Simulation summary

Experiment gives TiO2 (P42/mnm) a volume of 10.39 Å³/atom (300 K, diffraction). According to MS-PBEl, rutile TiO₂ (P4₂/mnm) has a volume per atom of 11 Å³ per atom.
At the r2SCAN meta-GGA level, Hf2ZrTa3Ti6 (Cmmm) shows a D_calc of 9.402 g/cc, a mean distance to the closest neighbouring atom of 2.816 angstrom, a lattice parameter a of 4.871 angstrom, a unit-cell edge length b of 14.60 angstrom, a c lattice constant of 6.347 angstrom and an average Ti-site bond length (14 nearest neighbors) of 3.101 angstrom.
At the BLYP level, ZrTiPd₂Si₄ (P4mm) shows a volume per atom of 17 Å³ per atom.
At the MACE-MPA-0 (machine-learned potential) level, MgLaZnIn (F-43m) shows a volume per atom of 24 Å³ per atom.